compound	symmetry	case	functional	remark	result	experimental value
ZrRuSi	P-62m	at a pressure of 3 GPa	PET-MAD-S 1.6 (machine-learned potential)	-	V/N 15.6 Å³ per atom	ZrRuSi (P-62m) at ambient pressure: volume 15.78 Å³/atom (diffraction)
luzonite-type Ga<sub>3</sub>InAs<sub>4</sub>	-	-	DFT (PBEsol)	-	shear modulus (VRH average) 36.64 GPa; aggregate Young's modulus Y (VRH) 92.05 GPa; stiffness matrix element C11 96.91 GPa; stiffness matrix element C12 45.99 GPa; stiffness matrix element C44 46.76 GPa; polycrystalline Poisson's ratio ν (Hill average) 0.256	-
MoCrNi<sub>2</sub>	P4/mmm	biaxial ε<sub>∥</sub> = -1.2%, (001) plane	DFT (PBE)	doubtful	strain component in the direction normal to (001) 1.277 %	-
Ga2AsBr	P-6m2	-	MACE-MPA-0 (machine-learned potential)	doubtful: it includes the strain energy of another functional's geometry	heat of formation -0.24 eV per atom	-